DFT results

- Y2CrO6 [Pc, no. 7]: DFT (r2SCAN) volume 13 Å³ per atom
- Rh2GeS5 [P-1, no. 2]: DFT (r2SCAN) magnetic moment 0.0 μB per atom
- BiSbF [C2/m, no. 12]: r²SCAN+rVV10 formation energy -1.2 eV per atom
- Sr2SnWO6 [R-3, no. 148]: PET-MAD, harmonic, on a structure that the potential relaxed and DFT didn't lowest optical phonon at Γ (negative if imaginary) by a learned potential 13 cm⁻¹, highest phonon at Γ without the LO shift by a learned potential 862 cm⁻¹, lowest phonon among the waves that double the cell (negative if imaginary) by a learned potential 6 cm⁻¹, most imaginary phonon (negative, or 0 if there is none) by a learned potential 0 cm⁻¹, top of the phonon spectrum by a learned potential 862 cm⁻¹, mean phonon frequency by a learned potential 310 cm⁻¹
- AuSbS3 [P31m, no. 157]: r²SCAN+rVV10 formation energy -0.1 eV per atom
- Mn3Al10 [P63/mmc], dilute Si solute: DFT (r2SCAN) heat of solution of Si on Al's site -0.33 eV, heat of solution of Si on Al's site at saturation 0.04 eV, change of volume by one atom of Si on Al's site -5.7 Å³
- NbO(PO4) [P-1, no. 2], (110) face: DFT (r2SCAN) surface energy 0.5 J/m²
- Y2Ge [Ima2]: DFT (r2SCAN) calculated band gap 0.0 eV
- Cs2LaF5 [Pnma, no. 62], (101) face: DFT (r2SCAN) ionization energy 7.0 eV
- WFe [P63/mmc, no. 194], (20-21) face: DFT (r2SCAN) surface energy 3.0 J/m²
- L21 Ru2MnSn: DFT (r2SCAN) largest atomic moment 3.63 μB, magnetisation 0.00 T, size of the spin polarisation at Fermi level 0.00 %, lead of parallel spins over the best other order -108 meV per magnetic atom; vs experimental value: ordered moment 3.4 μB (for Mn, 15 K, neutron powder diffraction)
- Cr4B [Cmcm, no. 63]: DFT (r2SCAN) volume 11 Å³ per atom